Computed values

Co5Cu (Cm) / GGA-PBEsol / N(E) within ~0.4 eV of E<sub>F</sub> 1.014 states/eV per atom / electron spin polarization in an energy window around E<sub>F</sub> -64.12 % / maximum local spin moment 1.693 Bohr magnetons
vacancy-ordered double perovskite PtCs<sub>2</sub>I<sub>6</sub>, aluminum at the platinum position (Al<sub>Pt</sub>), site fraction 1/4 / PET-OMat-S (machine-learned potential) / substitution energy E<sub>sub</sub> -1.3 eV
BeGeAs<sub>2</sub>(11-20) surface (P3m1), film thickness 9.5 Å / rSCAN / theoretical energy band gap 0.6 eV
Au2Cu2In3Sn (P3m1) / GGA-PBEsol (remark: doubtful: the cell and its end members may not have kept one structure) / ΔH<sub>mix</sub> relative to AuCuSn<sub>2</sub> (P-3m1) and AuCuIn<sub>2</sub> (P-3m1) -3.300 meV per atom
CuPt-ordered Ga<sub>2</sub>AsSb(11-20) surface, film thickness 8.5 Å / SevenNet-l3i5 (machine-learned potential) / surface energy per unit area 0.4 J/m2
α-AlF3 (R-3c), (10-10) surface, 5.7 Å film / GGA-PBEsol / theoretical energy band gap 6.0 eV [expt.: bulk AlF3 (R-3c): band gap 11.0 eV (approximate value)]
BaMn2As2 (I4/mmm), (101) surface, 11.2 Å film / GGA-PBE (remark: not the ground state) / net spin moment 1.0 Bohr magnetons per atom
TaMoSe4, neutral Se vacancy (next to 2 Mo and 1 Ta) in a sheet, 36-atom cell / GGA-PBE / WF 5.2 eV
HgMgSe<sub>2</sub> (P3m1), neutral selenium-on-mercury antisite defect (Se<sub>Hg</sub>), supercell size: 36 atoms, reference: pure elements / GGA-PBEsol (remark: doubtful: it includes the strain energy of another functional's geometry) / E<sub>f</sub> 2.1 eV
PbAu<sub>2</sub>P<sub>2</sub> (Cmcm) / GGA-PBEsol / lattice parameter a 3.232 angstrom / b lattice parameter 11.38 angstrom / c-axis lattice parameter 11.21 angstrom [expt.: a = 3.236, b = 11.371, c = 11.218 Å (X-ray diffraction, on the paper's own axes)]
TiZr<sub>3</sub>Ge<sub>4</sub>Si<sub>4</sub> (C222) / GGA-PBEsol / N(E) within ~0.4 eV of E<sub>F</sub> 0.340 states/eV per atom / ΔH<sub>mix</sub> relative to TiGeSi (F222) and ZrGeSi (F222) 14.20 meV per atom
PdTeSe (P3m1), neutral H interstitial, 27-atom cell / GGA-PBEsol / displacement d<sub>max</sub> of the most displaced host atom 0.385 angstrom